{"formula": "AgLaPdSr", "sg": "Amm2, #38", "xc": "DFT (PBEsol)", "remark": "without LO-TO splitting", "top zone-centre optical mode [cm⁻¹]": 154}
{"formula": "Rb2NaInF6", "sg": "I4/m", "xc": "PET-MAD-S 1.6 (machine-learned potential)", "remark": "doubtful; without LO-TO splitting", "top zone-centre optical mode [cm⁻¹]": 511}
{"formula": "In2O3", "sg": "C2/m, #12", "case": "using the Sc2O3 cell parameters", "xc": "DFT (r2SCAN)", "remark": "without LO-TO splitting", "top zone-centre optical mode [cm⁻¹]": 743, "expt.": "unstrained In2O3 (cubic bixbyite, Ia-3): highest zone-centre phonon 628 cm⁻¹ (powder, 300 K, Raman scattering)"}
{"formula": "CaLaPd", "sg": "Cmcm, #63", "xc": "DFT (r2SCAN)", "remark": "without LO-TO splitting", "top zone-centre optical mode [cm⁻¹]": 170}
{"formula": "Fe5Ir", "sg": "C2/m", "xc": "DFT (PBEsol)", "remark": "without LO-TO splitting", "top zone-centre optical mode [cm⁻¹]": 324}
{"formula": "CdCu4Li5", "sg": "Cmmm, #65", "xc": "hybrid DFT (HSE06)", "remark": "without LO-TO splitting", "top zone-centre optical mode [cm⁻¹]": 420}
{"formula": "GeSi2", "sg": "P-3m1", "case": "at 1 GPa", "xc": "DFT (r2SCAN)", "remark": "without LO-TO splitting", "top zone-centre optical mode [cm⁻¹]": 502}
{"formula": "GeLu2Rh3", "sg": "R-3m, #166", "xc": "DFT (PBEsol)", "remark": "without LO-TO splitting", "top zone-centre optical mode [cm⁻¹]": 317}
{"formula": "Ga4NP2Sb", "sg": "R3m, #160", "xc": "DFT (r2SCAN)", "remark": "without LO-TO splitting", "top zone-centre optical mode [cm⁻¹]": 616}
{"formula": "β1-Ni3Si", "case": "+2.25% shear deformation between [110] and [001]", "xc": "WC", "remark": "without LO-TO splitting", "top zone-centre optical mode [cm⁻¹]": 350}
{"formula": "Au2Cl3HgI", "sg": "P1, #1", "xc": "DFT (PBEsol)", "remark": "doubtful: it relaxed to a cell whose proportions differ from the given one's by over 8%; without LO-TO splitting", "top zone-centre optical mode [cm⁻¹]": 325}
{"formula": "AlO8ScTa2", "sg": "Imm2, #44", "xc": "DFT (PBEsol)", "remark": "without LO-TO splitting", "top zone-centre optical mode [cm⁻¹]": 850}